1. beta-YF3: PET-OMATPES (a learned potential that was trained on r2SCAN), at its own relaxed structure and not DFT's formation energy -4.50 eV/atom; vs experiment: formation enthalpy -4.452 eV per atom (at 298 K)
2. ZnCr2O4 (Fd-3m): PBE+U (remark: of the electrons alone, at long wavelengths) refractive index 2.27, birefringence 0.000
3. chalcopyrite AgGaSe2: optB86b-vdW lattice constant a 6.000 Å, lattice constant c 11.141 Å; vs experiment: a = 5.97 Å (chalcopyrite, X-ray diffraction)
4. BaCuTeF (P4/nmm): vdW-DF-cx volume 22.3 Å³/atom
5. L12 YbIn3: MS2 volume 23.7 Å³/atom; vs experiment: volume 24.60 Å³/atom (diffraction)
6. Ba5Nb4O15 (P-3m1), on the r2SCAN structure: DD-RSH-CAM with spin-orbit coupling calculated band gap 5.14 eV; vs experiment: band gap 3.59 eV (powder, UV-vis diffuse reflectance)
7. zinc-blende CdTe (F-43m): DFT (r2SCAN) static dielectric constant 10.7; vs experiment: static permittivity 10.6
8. K4Si23 clathrate: revPBE longitudinal speed of sound 7.56 km/s, transverse speed of sound 4.64 km/s, Debye temperature 553 K; vs experiment: Debye temperature 577 K (type-I clathrate)
9. TiCl4 (P21/c): DFT (PBEsol) lattice constant a 10.148 Å, lattice constant b 6.783 Å, lattice constant c 10.155 Å, cell angle β 102.27 degrees
10. corundum-type Cr2O3: DFT (PBE) volume 9.7 Å³/atom; vs experiment: volume 9.62 Å³/atom (diffraction)
11. hcp CrH: rev-vdW-DF2 spin moment of Cr 0.00 μB
12. 1T-ZrSe2: MS2 formation energy -1.43 eV/atom